rVV10 run on NbZr2Hf2S10 in P-3m1, neutral S antisite on the Zr site, 45-atom supercell finished: density of states within about 0.4 eV of the Fermi level = 0.231 states/eV per atom
HSE06 run on stannite-type CdCu2SiTe4, Cr on the Cu site, 1 of 8 replaced finished: calculated widest gap near the Fermi level = 0.846 eV, calculated gap between filled and empty levels = 0.846 eV, net spin moment of the cell = 5 μB, largest spin moment on one atom = 4.195 μB
MS-PBEl run on tetragonal IrV finished: density of states within about 0.4 eV of the Fermi level = 1.021 states/eV per atom
MS-B86bl run on BiNa2Fr in Pmmn finished: density of states within about 0.2 eV of the Fermi level = 0.149 states/eV per atom
PBEsol run on Nb5Ta2 in C2/m, neutral Nb antisite on the Ta site, Nb-rich environment, 28 atoms per supercell finished: formation energy = -0.01 eV
DSH run on Y3PO3 in P-1, neutral O vacancy (site 3 of 3), 28-atom cell finished: calculated widest gap near the Fermi level = 1.565 eV, calculated gap between filled and empty levels = 1.565 eV
HISS run on Co5Si in P4/mmm, (110) surface plane, 5.4 Å thick layer (remark: doubtful: the cells may be in different spin or electronic states, so their differences needn't come from the stated change) finished: net magnetic moment = 1.48 μB/atom
HSE06 run on BiInPd2Zr2 in I-42d finished: hole mass (harmonic mean over directions) = 0.515 m_e
PBEsol run on PbCoIrMn in Imm2 finished: lattice constant a = 4.385 Å, lattice constant b = 4.390 Å, lattice constant c = 6.221 Å, density = 14.23 g/cm³, mean distance to the nearest neighbour = 2.688 Å, mean distance from Pb to its 8 nearest neighbours = 2.689 Å
BEEF-vdW run on PtSn4 in P4/nbm, (001) surface, 11.2 Å film finished: work function = 4.47 eV; vs expt.: PtSn4 (orthorhombic PtSn4, Ccce): work function 4.7 eV (film, (010) face, photoemission secondary electron cut-off)
PET-OMat-S (machine-learned potential) run on B20 iron monosilicide, Sn on the Fe site, 1 of 16 replaced finished: substitution energy = 3.62 eV
r²SCAN run on BiMg15 in P-6m2, neutral N at an interstitial site, 32-atom supercell finished: largest shift of a host atom = 0.113 Å
HSE06 run on In3AlP2Sb2 in Amm2, neutral P-on-Sb antisite (next to 2 Al and 2 In), 32-atom cell, from the pure elements finished: formation energy = -0.21 eV
LDA run on SnBa3N in P63/mmc, neutral missing Ba atom, 30 atoms per supercell, pure elements as reference (remark: doubtful: it includes the strain energy of another functional's geometry) finished: formation energy = 2.91 eV
HSE06 run on rhombohedral double perovskite TaBiBa2O6, W on the Ba site, 1 of 6 replaced finished: calculated widest gap near the Fermi level = 1.724 eV, calculated gap between filled and empty levels = 1.724 eV, net spin moment of the cell = 2 μB; vs expt.: TaBiBa2O6 (R-3): band gap 3.2 eV (film, 40 nm, optical absorption)
rev-vdW-DF2 run on Sc2CF2 in R-3m, 2D sheet, 1-layer finished: cleavage energy = 0.21 J/m2
r²SCAN run on Sn4InAg15 in P4/mmm, neutral O at an interstitial site, 40-atom supercell finished: density of states within about 0.4 eV of the Fermi level = 0.307 states/eV per atom
optPBE-vdW run on Y2Au4ZnGa3 in C222, Pd substituting for Au (site 2 of 3), 1 in 12 finished: density of states within about 0.4 eV of the Fermi level = 0.495 states/eV per atom
HISS run on MoW5 in P4/mmm finished: density of states within about 0.4 eV of the Fermi level = 0.295 states/eV per atom
r²SCAN run on AgCo4Se8 in I-4m2, neutral missing Se atom (3-fold site), 26 atoms per supercell, pure elements as reference finished: formation energy = 1.76 eV
r²SCAN+SOC run on Cd3ZnS4 in Amm2, neutral Zn interstitial, 32-atom cell, from the pure elements (remark: doubtful: it includes the strain energy of another functional's geometry) finished: formation energy = 2.44 eV
vdW-DF-C09 run on CuNiZr2 in P21/m, (100) surface plane, 9.9 Å thick layer finished: density of states within about 0.2 eV of the Fermi level = 0.991 states/eV per atom
r²SCAN+rVV10 run on CoBaTe2O8 in C2/m finished: net magnetic moment = 0.25 μB/atom
DD-r²SCANH run on SnK2SeTe in P21/m finished: calculated band gap = 1.61 eV